With MACE-MPA-0 (machine-learned potential), we obtain for trigonal CeAg2N2 (P-3m1) an atomic volume of 16 Å³/atom.
Calculations on monoclinic Sn2In5 (C2/m) (under uniaxial strain of +0.5% in the [100] direction) with DFT-PBEsol yield an atomic volume of 26 Å³/atom.
Calculations on hexagonal BiCl5 (P63/mmc) with DFT (LDA) yield an atomic volume of 29 Å³/atom.
With DFT-PBEsol, we obtain for trigonal PbGe3C2 (P3m1) an atomic volume of 18 Å³/atom.
Calculations on monoclinic thionyl chloride (SOCl2) (P21/c) with HSE06+D3 yield an atomic volume of 26 Å³/atom.
Calculations on InGaAl3P5 (R3m) (+1.2% biaxial strain in the (0001) plane) with GFN1-xTB (tight binding) yield an atomic volume of 23 Å³/atom.
With PET-OMat-S (machine-learned potential), we obtain for orthorhombic CrMo2W2C5 (Amm2) an atomic volume of 10 Å³/atom.
With PET-MAD-S 1.6 (machine-learned potential), we obtain for tetragonal BST50 (BaSrTi2O6) (P4mm) an atomic volume of 12 Å³/atom.
With DFT-r2SCAN, we obtain for anticotunnite magnesium germanide (+1.6% equibiaxial strain in (001)) an atomic volume of 20 Å³/atom.
With MACE-MPA-0 (machine-learned potential), we obtain for MgAgAs-type NiErSb (+2% equibiaxial strain in (110)) an atomic volume of 22 Å³/atom. In the lab, unstrained NiErSb (F-43m) shows a volume of 20.55 Å³/atom (diffraction).
Calculations on monoclinic LiAs3O8 (C2/m) (+1.5% equibiaxial strain in (001)) with CHGNet 0.3.0 (machine-learned potential) yield an atomic volume of 12 Å³/atom.
With GFN1-xTB (tight binding), we obtain for Ge9Si2C (P3m1) an atomic volume of 22 Å³/atom.